K2NaIrH6 [Fm-3m], +1.6% biaxial strain in (110), no Poisson relaxation by LDA → energy relative to the unstrained structure 1.409 meV/atom, avg. in-plane stress (+ = tension) 1.321 GPa
TiNbVW [F-43m] by AM05 → calculated band gap E_g 0.00 eV
LiMg3Ge8 [R-3m] by PBEsol (remark: without LO-TO splitting) → ω_max(Γ) 339 cm⁻¹
Ce2O2Te [P-3m1] by HISS (remark: doubtful) → calculated band gap E_g 2.16 eV [experimental value: Ce2O2Te (I4/mmm): optical gap 2.1 eV (roughly, at an unstated temperature, from a diffuse-reflectance Tauc plot, on a powder)]